DFT results

With DFT-LDA, we obtain for CuIr2Sc3 (P4/mmm) (remark: doubtful) a density of states within about 0.2 eV of the Fermi level of 0.494 states/eV per atom. With GAM, we obtain for CrSn4 (Im-3m) a density of states within about 0.2 eV of the Fermi level of 0.554 states/eV per atom, a spin polarisation near the Fermi level of 47.20 % and a largest spin moment on one atom of 3.275 μB. Calculations on ordered Sn0.5Ge0.25Si0.25 (P3m1) with HSE yield a density of states within about 0.2 eV of the Fermi level of 0.084 states/eV per atom, a shear modulus (Hill average) of 35.72 GPa, a Young's modulus (Hill average) of 88.81 GPa, an elastic constant C11 of 104.3 GPa, an elastic constant C12 of 36.07 GPa and an elastic constant C13 of 26.32 GPa. With r²SCAN, we obtain for W2AuPd3 (Pmm2) (+1.6% uniaxial strain along [001]) a density of states within about 0.2 eV of the Fermi level of 0.512 states/eV per atom, an energy relative to the unstrained cell of 3.596 meV/atom and a uniaxial stress, positive in tension of 4.607 GPa. With optB88-vdW, we obtain for Pd5CdP (P4/mmm) a density of states within about 0.2 eV of the Fermi level of 0.365 states/eV per atom. Calculations on RuHf2Ta2 (I4/mmm) with GGA-PBEsol yield a density of states within about 0.2 eV of the Fermi level of 1.109 states/eV per atom, a shear modulus (Hill average) of 63.62 GPa, a Young's modulus (Hill average) of 168.1 GPa, an elastic constant C11 of 279.0 GPa, an elastic constant C12 of 125.6 GPa and an elastic constant C13 of 133.3 GPa. Calculations on Ir7Ag (P4/mmm) with r²SCAN+SOC yield a density of states within about 0.2 eV of the Fermi level of 0.838 states/eV per atom. With HSE, we obtain for TaSiP (P4/nmm) a density of states within about 0.2 eV of the Fermi level of 0.174 states/eV per atom. Calculations on rocksalt TaC (Fm-3m) with DFT-LDA yield a density of states within about 0.2 eV of the Fermi level of 0.308 states/eV per atom, a mean Fermi velocity of 9.577 10⁵ m/s, a Drude plasma energy (mean over directions) of 8.335 eV and a resistivity times mean free path, ρλ (mean over directions) of 6.871 10⁻¹⁶ Ω m². In the lab, it shows a plasma energy of 7.9 eV (fit to optical phase data). With MS-PBEl, we obtain for HfGeTe (P4/nmm) a density of states within about 0.2 eV of the Fermi level of 0.192 states/eV per atom. With HSE12s, we obtain for ZnZrMg (P4/nmm) (+3.6% (001) biaxial strain) a density of states within about 0.2 eV of the Fermi level of 0.572 states/eV per atom, an energy relative to the unstrained cell of 2.002 meV/atom and a mean in-plane stress, positive in tension of -0.571 GPa. With r²SCAN, we obtain for Zr5C2N3 (P-6m2) a density of states within about 0.2 eV of the Fermi level of 0.437 states/eV per atom. Calculations on InMn2B2 (Cmmm) with HSE yield a density of states within about 0.2 eV of the Fermi level of 0.208 states/eV per atom. Calculations on YNi2B2C (I4/mmm) (-2.4% biaxial strain in the (100) plane) with DFT-LDA yield a density of states within about 0.2 eV of the Fermi level of 0.433 states/eV per atom. Calculations on AlAg3 (Imm2) with DFT-LDA yield a density of states within about 0.2 eV of the Fermi level of 0.274 states/eV per atom and a mean Fermi velocity of 10.33 10⁵ m/s. Calculations on BaCaAu2Ag2 (P-3m1) with r²SCAN+SOC yield a density of states within about 0.2 eV of the Fermi level of 0.339 states/eV per atom. With revTPSS, we obtain for Mo (Im-3m) (+0.8% biaxial strain in the (111) plane) a density of states within about 0.2 eV of the Fermi level of 0.605 states/eV per atom, a mean Fermi velocity of 7.954 10⁵ m/s, a Drude plasma energy (mean over directions) of 8.532 eV, a Drude plasma energy (in the basal plane) of 8.533 eV, a Drude plasma energy (along c) of 8.530 eV and a resistivity times mean free path, ρλ (mean over directions) of 6.145 10⁻¹⁶ Ω m². Measurements on Mo (Im-3m) find a product of resistivity and mean free path of 7.7 10⁻¹⁶ Ω m² (film, 295 K, by Fuchs' model, Fuchs-Sondheimer fit of resistivity against thickness). Measurements on unstrained Mo (Im-3m) find a plasma energy of 5.78 eV (from infrared Drude fit, optical) and a plasma energy of 7.46 eV (by Drude fit to optical constants). With DFT-LDA, we obtain for LaPdZnGa2 (I-4m2) a density of states within about 0.2 eV of the Fermi level of 0.683 states/eV per atom. Calculations on IrZrBa (P4/nmm) with BLYP (remark: doubtful: it relaxed to a cell whose proportions differ from the given one's by over 8%) yield a density of states within about 0.2 eV of the Fermi level of 0.959 states/eV per atom. Calculations on Al3Ti (Pm-3m) (constrained to the TiRu3 lattice) with HISS+SOC yield a density of states within about 0.2 eV of the Fermi level of 0.406 states/eV per atom and a mean Fermi velocity of 6.368 10⁵ m/s. Calculations on Nb2TiZrN4 (Pmmm) (constrained to the ZrTiV2N4 lattice) with r²SCAN yield a density of states within about 0.2 eV of the Fermi level of 0.406 states/eV per atom. With HISS, we obtain for Zn3Ir2 (R-3m) a density of states within about 0.2 eV of the Fermi level of 0.578 states/eV per atom. Calculations on NiSi (Pmmn) with AM05 yield a density of states within about 0.2 eV of the Fermi level of 0.278 states/eV per atom and a mean Fermi velocity of 5.773 10⁵ m/s. Calculations on Sr2IrZnC (P4/mmm) with DFT-LDA yield a density of states within about 0.2 eV of the Fermi level of 0.505 states/eV per atom.